Computed values

CuSnBi in F-43m, at 1.5 GPa; HSE12; computed band gap 0.0 eV
hexagonal Ca₃SeC₃ in P-6m2, -1% biaxial strain in the (0001) plane; DD-RSH-CAM; computed smallest direct gap 3.195 eV
monoclinic MgPb₄S₄Se in C2/m; PBEsol; bulk modulus 54 GPa
cubic SrSc₂O₄ (strontium scandate) in Fd-3m; r²SCAN; static dielectric constant 19
monoclinic AlSI in C2/m; rev-vdW-DF2; volume 29 Å³/atom
alpha-magnesium sulfate; PBEsol; elastic Debye temperature 606.3 K
Pb3ZnSTe3 in R3m, on the lattice of Hg3ZnSTe3; TPSS; density of states within about 0.2 eV of the Fermi level 0.195 states/eV per atom
orthorhombic Mg₃STe₂ in Imm2; B1WC; computed band gap 2.9 eV
orthorhombic Cs₂SnBrCl₃I₂ in Fmm2, +2% biaxial strain in the (100) plane; PBEsol; volume 36 Å³/atom
rhombohedral ZnY₂GeO₆ in R-3; PBEsol; lowest optical phonon at the zone centre (negative if imaginary) 97.36 cm⁻¹
SnSe2O6 in P21/c, -2.4% biaxial strain in the (100) plane; PBEsol; energy relative to the unstrained cell 2.649 meV/atom; mean in-plane stress, positive in tension -1.154 GPa
InAlGa2As4 in Amm2; WC; energy of mixing from InAl3As4 and InGa3As4 in the Amm2 structure 3.172 meV/atom
GaSeI in C2/m, on the lattice of AlSeI; rVV10 (remark: without LO-TO splitting); highest zone-center phonon 261 cm-1
cubic Hf₃NbCN₃ in Pm-3m; PET-OMAD-S (machine-learned potential); longitudinal speed of sound in a polycrystal 6.159 km/s; transverse speed of sound in a polycrystal 3.553 km/s; elastic Debye temperature 522.3 K
tetragonal CrRh₂Sn in I4/mmm, -1% uniaxial strain along [110]; HSE03; magnetic moment 0.0 μB/atom
orthorhombic NaNO₂ (sodium nitrite) in Imm2; rVV10; volume 13 Å³/atom [measured: volume 13.92 Å³/atom (diffraction)]